formula, symmetry, system, functional, remark, result, experiment
AlCuAg2, No. 99, -, HISS, -, cell volume per atom 15.4 Å³ per atom, -
Cd3HgSSe3, Pm, -, PET-MAD-S 1.6 (machine-learned potential), -, B_0 50 GPa, -
Rh2MnTa, No. 123, -, HSEsol, doubtful: it relaxed to a cell whose proportions differ from the given one's by over 8%, density of states within about 0.4 eV of the Fermi energy 0.345 states/eV per atom; spin polarization P close to the Fermi level -70.27 %; maximum zone-centre vibrational frequency of the computational cell 264.6 cm^-1; largest local magnetic moment (spin contribution) 4.092 Bohr magnetons, -
PdY3Mg3Si2, No. 189, -, SCAN, doubtful: it includes the strain energy of another functional's geometry, formation enthalpy -0.78 eV atom⁻¹, -
Ga2Rb2Br5Cl, No. 1, -, r²SCAN, -, hole conductivity effective mass (directional harmonic mean) 2.005 m0; maximum zone-centre vibrational frequency of the computational cell 334.4 cm^-1; energy relative to the composition-weighted average of RbGaCl3 and RbGaBr3 in their C2/m forms 0.276 meV atom⁻¹, -
SnCuPdZn, No. 119, -, MACE-MPA-0 (machine-learned potential), -, lowest optical-branch frequency at the BZ center (negative for an imaginary mode) 82.65 cm^-1, -
NiAs-type SnIr, No. 194, at a pressure of 3 GPa, r2SCAN+SOC, -, cell volume per atom 19.1 Å³ per atom, SnIr (P63/mmc) at ambient pressure: volume = 19.05 Å³/atom (diffraction)
Mg2Sr2SiGe, No. 99, under uniaxial strain of -2.25% in the [110] direction, r²SCAN, without LO-TO splitting, ω_max(Γ) 300 cm^-1, -
MoHf2, No. 63, under uniaxial strain of +1% in the [010] direction, LAK, -, density of states within about 0.2 eV of the Fermi energy 1.043 states/eV per atom, -
anatase TiO2, -, under uniaxial strain of +1.5% in the [100] direction, GGA-PBEsol, -, lowest optical-branch frequency at the BZ center (negative for an imaginary mode) 109.0 cm^-1; average high-frequency dielectric constant 6.676; long-wavelength index of refraction (isotropic average) 2.584, "unstrained TiO2 (anatase, I41/amd): electronic permittivity = 6.25 (single crystal, from square of refractive index), refractive index = 2.52"
Al4Rh3Cu, No. 47, -, r²SCAN, -, formation enthalpy -0.92 eV atom⁻¹, -
SnPb2Se2Te, No. 156, -, HSE, -, cell volume per atom 30.3 Å³ per atom, -
Y2GaGe, Amm2, -, PET-MAD-S 1.6 (machine-learned potential), without LO-TO splitting, ω_max(Γ) 191 cm^-1, -
InSr2KBr6, No. 146, -, GGA-PBEsol, -, elastic Debye temperature θ_D 121.7 K, -
C2Ge7Si3, No. 156, -, r²SCAN, -, formation enthalpy 0.42 eV atom⁻¹, -
SiGe5, No. 115, -, HISS, -, calculated energy gap 1.11 eV, -